First-principles data

According to PBE, gallium(III) antimonide (GaSb) has a volume of 29.9 Å³/atom.
According to PBEsol, ordered Sc₀.₅Al₀.₅N in R3m (-0.5% uniaxial strain along [1-100]) has a volume of 12.3 Å³/atom.
According to r2SCAN+D4, 2H-SiC in P63mc (+0.8% biaxial strain in the (11-20) plane) has a volume of 10.4 Å³/atom. As measured, unstrained SiC (P63mc) has a volume of 10.34 Å³/atom (diffraction).
According to PBE, rutile tin(IV) oxide in P4₂/mnm has a volume of 12.9 Å³/atom. Measurements on it find a volume of 11.92 Å³/atom (diffraction).
At the PBE level, Y3ZrB8 in P6/mmm shows a volume of 11.6 Å³/atom.
At the PBEsol level, AgCuIn₂ in Pmm2 shows a volume of 18.6 Å³/atom.
According to LDA, CuY in Pm3̄m has a volume of 19.3 Å³/atom.
According to non-SCC DFTB (tight binding), zinc-blende boron nitride (+0.5% biaxial strain in the (001) plane) has a volume of 6.4 Å³/atom. Experimentally, unstrained BN (F-43m) has a volume of 5.91 Å³/atom (diffraction).
According to PBEsol, gallium monophosphide (GaP) has a volume of 20.1 Å³/atom. Experiment gives it a volume of 20.24 Å³/atom (diffraction).
At the PBEsol level, D022 NbAl3 in I4/mmm shows a volume of 15.7 Å³/atom.
At the PBEsol+D3(BJ) level, trilithium antimonide (Li₃Sb) in Fm3̄m shows a volume of 16.0 Å³/atom. Experimentally, it has a volume of 17.75 Å³/atom (diffraction).
According to PBEsol, LiN₂P in I4̄2d (at 15 GPa) has a volume of 8.5 Å³/atom. In the lab, LiN2P (I-42d) at ambient pressure shows a volume of 9.31 Å³/atom (diffraction).
According to LDA, AgAl₂Cu in R3m has a volume of 14.5 Å³/atom.
According to PBE, C54-titanium disilicide (+1.5% uniaxial strain along [010]) has a volume of 14.4 Å³/atom. In experiments on unstrained TiSi2 (Fddd), the volume is 14.14 Å³/atom (diffraction).
According to rigid-ion Morse (force field), ordered Si₀.₇₅Ge₀.₂₅O₂ in Immm has a volume of 8.6 Å³/atom.
At the PBEsol level, rock-salt magnesium monosulfide in Fm3̄m (-1.5% uniaxial strain along [110]) shows a volume of 17.2 Å³/atom. As measured, unstrained MgS (Fm-3m) has a volume of 17.61 Å³/atom (diffraction).
At the PBEsol+D3 level, CaGaSiH in P3m1 shows a volume of 16.3 Å³/atom. Experimentally, it has a volume of 17.26 Å³/atom (diffraction).
At the PET-OMat-S (machine-learned potential) level, TiAl3-type Ga₃Nb (-0.75% biaxial strain in the (001) plane) shows a volume of 15.9 Å³/atom. Experimentally, unstrained Ga3Nb (I4/mmm) has a volume of 15.65 Å³/atom (293 K, diffraction).
At the PET-OMAD-S (machine-learned potential) level, Pd in Fm-3m (at 4 GPa) shows a volume of 14.3 Å³/atom. In the lab, Pd (Fm-3m) at ambient pressure shows a volume of 14.75 Å³/atom (diffraction).
According to r2SCAN+D4, TeSe3 in R-3c has a volume of 24.6 Å³/atom.
According to TPSS, wurtzite InN in P63mc (+1.2% biaxial strain in the (0001) plane) has a volume of 16.2 Å³/atom. Experimentally, unstrained InN (P63mc) has a volume of 15.39 Å³/atom (diffraction).
At the vdW-DF2 level, C₃Hf₂Ti in P3̄m1 shows a volume of 12.5 Å³/atom.
According to LDA, niobium iron antimonide (NbFeSb) in F4̄3m (at 6 GPa) has a volume of 16.2 Å³/atom.
According to PET-OMAD-S (machine-learned potential), BaAgAs in P63/mmc has a volume of 26.9 Å³/atom. Measurements on it find a volume of 27.32 Å³/atom (diffraction).